According to G0W0 from r2SCAN, the Ca-Rh-Cu compound CaRhCu (Imma) has a G0W0 electron lifetime at 2 eV of 6.3 fs, an electron inelastic mean free path λ at 2 eV in the G0W0 approximation of 3.2 nm, an electron inelastic mean free path λ at 5 eV in the G0W0 approximation of 0.84 nm, a G0W0 hole lifetime at 2 eV of 3.8 fs and an inelastic mean free path (IMFP) of 2 eV holes from G₀W₀ of 0.9 nm.
At the r2SCAN with the coupling to phonons level, the Tm-Ru-Zn compound Tm6RuZn5 (Cmmm) shows a r2SCAN Sommerfeld coefficient of 19.66 mJ/(mol K²).
According to HSE06 with independent particles, rubidium samarium copper sulfide (RbSm2CuS4) (Cmcm) has an ε_∞ (HSE06-IPA) of 5.37 and an α at 248 nm based on the HSE06 electronic structure of 58.92 per μm.
At the AMSET (on r2SCAN's bands) level, Ge2WO5 (P21/c) shows an electron drift mobility in the photodiode of 1.9 cm2/V·s and a μ_p in the photodiode of 2.1 cm2/V·s.
At the r2SCAN+rVV10 level, the (010) surface of SrY2Si3O10 (P-1) shows an ionization potential of 6.10 eV.
According to r²SCAN, ZrCuGe (Pnma) has a net magnetization of 0.00 μ_B/atom.
According to HSE06+D3, stannite-type SnCdCu2Te4 has a formation energy per atom of -0.25 eV per atom.
At the r²SCAN level, Sc4TaN5 (P63/mmc) shows a B_0 of 244 GPa.
At the r²SCAN level, the Co-Ni-Cu compound Co2Ni4Cu (R-3m) (remark: the magnetic order is undecided) shows a net magnetization of 0.93 μ_B/atom.
According to HSE06 with spin-orbit coupling where it matters, at 300 K, SrIn2O4 (Pnma) has a HSE06 hole DOS mass of 12.70 m_0.
According to r²SCAN, Ni5SiB (P4/mmm) (remark: the magnetic order is undecided) has a maximum local magnetic moment of 0.10 μ_B, a magnetic polarization J of 0.07 T, a magnitude of the spin polarization at the Fermi level of 40 % and an energy gain of the FM state over the most stable alternative spin configuration of 1 meV per magnetic atom.
At the PBEsol, from the optical spectrum level, erbium cobalt carbide (ErCoC) (P42/mmc) (wavelength: 633, thickness: 10) shows a free-carrier plasma energy of 3.93 eV.
According to PBEsol, copper manganese selenide (Cu2MnSe4) (P-3m1) has a smallest principal value of the phonon-limited resistivity tensor at room temperature of 40.30 μΩ cm, an average current spin polarisation with electron–phonon scattering alone of -56 %, an unsigned mean current spin polarisation with phonon scattering alone of 56 % and a maximum spin polarization of the phonon-limited current over all directions of 69 %.
At the r2SCAN, harmonic level, BaMo2O4(PO4)2 (P21/c) (element: Ba) shows a lowest optical phonon frequency ω_opt(Γ) in r2SCAN (< 0 if imaginary) of 55 1/cm, a highest Γ-point phonon frequency without LO-TO splitting (r2SCAN) of 1133 1/cm, a lowest phonon frequency at cell-doubling wave vectors from r2SCAN (negative values denote imaginary modes) of 41 1/cm, a r2SCAN most negative phonon frequency (0 if no imaginary modes) of 0 1/cm, a highest phonon frequency calculated with r2SCAN of 1145 1/cm and a mode-averaged phonon frequency ω_avg from the r2SCAN meta-GGA of 462 1/cm.
According to r²SCAN, the (051) surface of La-Co-Hg compound La6CoHg2 (Amm2) (without spin polarization) has a surface energy γ of 0.81 J/m2.
According to r²SCAN, lanthanum palladium copper silicide (LaPdCuSi2) (I-4m2) has a calculated density of 6.84 g/cm³, a decomposition energy ΔE_d (compound minus competing phases) of 0 meV/atom, a cohesion energy of 5.04 eV per atom and a DOS(E_F) of 0.36 per eV per atom.
According to HSE06, sodium cadmium phosphide (NaCd4P3) (R-3m) has a calculated VBM–CBM gap of 0.65 eV. In experiments on NaCd4P3 (R-3m), the band gap is 1.0 eV (nanostructure, diffuse reflectance).
According to HSE06, on the structure from r2SCAN, of the electrons alone, at long wavelengths, alpha-zinc orthovanadate has a birefringence at the HSE06 level of 0.026 and a refractive index from the HSE06 hybrid functional of 2.055.
At the r2SCAN+rVV10 level, strontium copper scandium telluride (SrCuScTe3) (Cmcm) shows an atomic volume of 27.5 Å³ per atom.
According to PBEsol, Bi24Nb2O41 (P222) has an atomic volume of 16.1 Å³ per atom.
At the HSE06 with spin-orbit coupling where it matters, averaged at 300 K, over all directions level, calcium silver tantalum oxide (Ca2AgTaO6) (P21/m) shows an average hole effective mass (HSE06) of 1.55 m_0.
According to DD-r2SCANH, BeLi2SiS4 (I-4) has a bandgap difference (lowest direct − fundamental, DD-r2SCANH) of 0.00 eV.
At the r²SCAN level, half-Heusler PtTiGe shows a G of 67 GPa and a Young's modulus E of 178 GPa.
According to at 0 K, r2SCAN, ZnCd2Se2S (Cmc21) has a maximum clamped Pockels coefficient r^S of 3.04 pm/V, a clamped (n³r/ε)_max with ε along the field of 4.57 pm/V and a max. n³r^S of 45.4 pm/V.